DFT results

Task: estimate the SevenNet-0 (machine-learned potential) result for Y$_{4}$IrO$_{3}$ (space group Cmmm, no. 65).
Answer: volume 16.5 Å³/atom

In experiments on C7H4Cl2O (P21) at ambient pressure, the volume is 12.56 Å³/atom (120 K, diffraction).
Task: estimate the rVV10 result for C$_{7}$H$_{4}$Cl$_{2}$O (space group P2$_{1}$, no. 4) (at 4 GPa).
Answer: volume 10.3 Å³/atom

Task: estimate the vdW-DF-C09 result for ordered Mg$_{0.5}$Cd$_{0.5}$Cl (space group P6$_{3}$/mmc, no. 194).
Answer: volume 25.0 Å³/atom

Q: What does MACE-MPA-0 (machine-learned potential) give for CaMgGa$_{2}$Al (space group I$\bar{4}$m2, no. 119)?
A: The volume is 21.4 Å³/atom.

Q: What does PET-MAD-S 1.6 (machine-learned potential) give for Sn$_{6}$S$_{2}$PoTe$_{3}$ (space group C2/m, no. 12)?
A: The volume is 30.7 Å³/atom.

Task: estimate the DFT-HSE06 result for TeS$_{2}$ (space group P4$_{1}$2$_{1}$2, no. 92).
Answer: volume 27.7 Å³/atom

Task: estimate the DFT-HSE06 result for MgSc2O4 (space group Cmce).
Answer: volume 11.5 Å³/atom

Task: estimate the r²SCAN+rVV10 result for Sc$_{3}$Hf$_{2}$TaIr$_{6}$ (space group Cmmm, no. 65).
Answer: volume 16.7 Å³/atom